Simulation summary

Q: What does PET-OMat-S (machine-learned potential) give for TiWIrCu (P4mm) (remark: without LO-TO splitting)?
A: The top zone-centre optical mode is 267 cm⁻¹.

Q: What does GFN1-xTB (tight binding) give for trigonal AlGa2As3 (P3m1, #156) (remark: without LO-TO splitting)?
A: The top zone-centre optical mode is 328 cm⁻¹.

Task: estimate the SevenNet-l3i5+D3(BJ) (machine-learned potential) result for orthorhombic SnBaGe2O7 (Imma, #74) (remark: without LO-TO splitting).
Answer: top zone-centre optical mode 892 cm⁻¹

Task: estimate the GGA-PBE result for cubic NiO (Fm-3m, #225) (10 GPa) (remark: doubtful; without LO-TO splitting).
Answer: top zone-centre optical mode 380 cm⁻¹
Experimentally, NiO (Fm-3m) has a highest zone-centre phonon of 399 cm⁻¹ (at room temperature, by infrared reflectivity, on a single crystal).